Simulation summary

Compound, Space group, Case, Functional, Remark, Result, measured
WMoTe4, P-6m2, "Sc substituting for Mo, 1 in 4", PBE, "doubtful: the moment doesn't fit the electron count, so bands are partly filled on this k-mesh", net spin magnetisation per cell 0.896 μB; highest spin moment of any atom 0.246 μB, -
half-Heusler NiMnSb, #216, "(110)-oriented surface, t_film = 4.1 Å", PBEsol, -, γ_surf 1.42 J m⁻², -
alpha-PbF2, Pnma, "(010) surface, 3.9 Å film", PBE0@PBE, -, computed VBM–CBM gap 6.65 eV, bulk PbF2 (phase not stated): band gap = 5.8 eV (300 K)
Nb4V2C3N3, C2/m, "(100) surface, 9.1 Å film", PBEsol, -, workfunction 3.88 eV, -
polar orthorhombic HfO2, #29, "(100)-oriented surface, t_film = 7.8 Å", r2SCAN, -, mean nearest-neighbour (NN) spacing 1.987 Å; slab thickness between the outermost nuclei 7.309 Å; shortest interatomic distance d_min 1.954 Å, -
TiSi2TaC4, P3m1, "V substituting for Ti, 1 in 4", RPBE, "doubtful: the average over energy may be far from the value at the Fermi level itself, and can even change the other way", "near-Fermi-level density of states (DOS, window half-width ≈ 0.4 eV) 0.269 states/eV per atom", -
monoclinic CoPd, #12, -, PBEsol, -, "near-Fermi-level density of states (DOS, window half-width ≈ 0.2 eV) 1.124 states/eV per atom; mean Fermi velocity ⟨vF⟩ 2.797 10⁵ m/s; spin polarization ratio near the Fermi energy -76.91 %; highest spin moment of any atom 1.967 μB", "CoPd (phase not stated): ordered moment = 2 μB (for Co, neutron diffraction)"
tetragonal RuIrGaAl, #99, "(110)-oriented surface, t_film = 8.5 Å", PBEsol, -, γ_surf 2.22 J m⁻², -
trigonal LiAg2, #164, "(0001)-oriented surface, t_film = 20.6 Å", PET-OMat-S (machine-learned potential), -, γ_surf 0.53 J m⁻², -
rhombohedral Hf3NbC4, #166, -, PET-OMat-S (machine-learned potential), -, E_f -0.90 eV per atom, -
tetragonal Ba2LaCu2TaO8, #123, -, PBEsol, -, lattice parameter along the a axis 3.954 Å; c-axis length 11.92 Å, "a = 3.967, c = 12.052 Å (diffraction)"
LaBiScAlO6, R3, -, PBE, -, electron effective mass 0.49 mₑ, -